Simulation summary

- OsRuFe2P4 (space group Pm): HSE06 hybrid DFT (remark: doubtful: it includes the strain energy of another functional's geometry) formation enthalpy -0.35 eV/atom
- C16H10HgN4O2 (space group P-1), pressurized to 3 GPa: HSE06+D3(BJ) calculated smallest valence-to-conduction band gap at the same k-point 2.321 eV
- V5S4 (space group I4/m): r2SCAN meta-GGA average volume per atom 14.1 Å^3/atom; vs observed: volume = 14.47 Å³/atom (diffraction)
- Ru5Rh (space group C2/m), +2.4% biaxial strain in the (001) plane, other dimensions held: DFT (PBEsol) electronic density of states near the Fermi level (within about 0.4 eV) 0.951 states/eV per atom, elastic strain energy 35.96 meV atom⁻¹, average in-plane normal stress (+ tensile, − compressive) 16.76 GPa
- ordered Mg0.5Zn0.5SnP2O8 (space group C2/m): r2SCAN+rVV10 CBM effective mass 0.49 m_e
- LuSc5Se4S4 (space group P-1): r2SCAN meta-GGA average volume per atom 21.8 Å^3/atom
- Ta2Mo2CN3 (space group P3m1), under uniaxial strain of -0.5% in the [0001] direction: SCAN electronic density of states near the Fermi level (within about 0.2 eV) 0.304 states/eV per atom
- TiPd3SiGe (space group P-6m2): r2SCAN meta-GGA formation enthalpy -0.44 eV/atom
- Mo2CrNbN4 (space group P-3m1): BLYP formation enthalpy -0.71 eV/atom
- Cr5Al (space group C2/m): BEEF-vdW electronic density of states near the Fermi level (within about 0.2 eV) 0.720 states/eV per atom
- C6H10O6 (space group C2): HSE06+D3 calculated smallest valence-to-conduction band gap at the same k-point 6.171 eV
- InNbO4 (space group P2/c), -1.6% uniaxial strain along [100]: r2SCAN meta-GGA (remark: doubtful) hole effective mass mh* harmonically averaged over directions 2.032 m_e
- Pt3RhCo6 (space group P3m1): MACE-MPA-0 (machine-learned potential) min. optical phonon freq. at Γ (imag. as negative) 32.69 cm^-1
- BaSn2 (space group Pnma): r2SCAN meta-GGA density 5.563 g/cm³, average nearest-neighbor distance 3.168 Å, a 9.791 Å, b-axis lattice constant 7.320 Å, unit-cell edge length c 12.49 Å, mean distance d_avg of the 3 nearest atoms from the Sn site 2.948 Å
- CsInZnSe2 (space group Cmme): HSE06 hybrid DFT calculated smallest valence-to-conduction band gap at the same k-point 0.541 eV
- ordered Ge1.5Si1.5N4 (space group R3), -1.5% isotropic strain within the (0001) plane: DD-r2SCANH calculated band gap 5.40 eV
- Hf3Rh (space group Cmcm): r2SCAN meta-GGA Debye temperature derived from elastic moduli 204.3 K
- GeSi6C (space group Amm2), +0.75% uniaxial strain along [001]: r2SCAN meta-GGA electronic density of states near the Fermi level (within about 0.2 eV) 0.062 states/eV per atom, elastic strain energy 0.440 meV atom⁻¹, uniaxial stress σ (positive in tension) 1.097 GPa
- In2Ge2Te7 (space group Fd-3m): r2SCAN meta-GGA electronic density of states near the Fermi level (within about 0.4 eV) 0.788 states/eV per atom
- GaBSbAs (space group Pmm2): DFT (PBEsol) electronic density of states near the Fermi level (within about 0.2 eV) 0.061 states/eV per atom
- TiAu4 (space group I4/m), +0.5% uniaxial strain along [100]: DFT (PBEsol) average volume per atom 16.5 Å^3/atom
- KCuC2 (space group P4/mmm): HSE06 hybrid DFT density 2.265 g/cm³, average nearest-neighbor distance 1.866 Å, a 4.328 Å, unit-cell edge length c 4.956 Å, mean distance d_avg of the 8 nearest atoms from the K site 3.123 Å
- Sc2S (space group P63mc): DFT (PBEsol) electronic density of states near the Fermi level (within about 0.2 eV) 0.881 states/eV per atom
- SnGeBi4Se8, sheet, +1% biaxial strain in its plane: r2SCAN+D3(BJ) average nearest-neighbor distance 2.825 Å, vertical height h between the lowest and highest atoms 10.75 Å, minimum first-shell coordination distance d_min of Bi 2.842 Å, longest Bi–neighbour distance in the first coordination sphere 3.086 Å
- GaAsS4 (space group I-4), using the InAsS4 cell parameters: DFT (PBEsol) B0 13 GPa
- C7H8O2S (space group P-1): OFR2 calculated smallest valence-to-conduction band gap at the same k-point 2.769 eV
- Li2MoS4 (space group I-42m): vdW-DF2 formation enthalpy -1.23 eV/atom
- NaH (space group Fm-3m): PET-OMat-S (machine-learned potential) average volume per atom 14.1 Å^3/atom; vs observed: volume = 14.53 Å³/atom (diffraction)
- ordered Ca2Sn0.5Si0.5O4 (space group Cmmm): WC calculated band gap 3.61 eV
- ordered PbSnSe0.5Te1.5 (space group C2/m): r2SCAN meta-GGA a 14.93 Å, b-axis lattice constant 4.504 Å, unit-cell edge length c 7.783 Å, density 7.178 g/cm³, average nearest-neighbor distance 3.121 Å, β (conventional cell) 99.98 degrees
- CaAg2SnSe4 (space group I-42m), using the CaAg2SnS4 cell parameters: PBEsol+D3 CBM effective mass 0.16 m_e
- AuNCO (space group Cmcm): MS0 (remark: doubtful: it includes the strain energy of another functional's geometry) formation enthalpy 0.51 eV/atom